Computed values

rock-salt HgTe in #225; DFT (LDA); mean atomic volume 26.5 Å^3/atom; vs measured: HgTe (F-43m): volume = 33.50 Å³/atom (diffraction)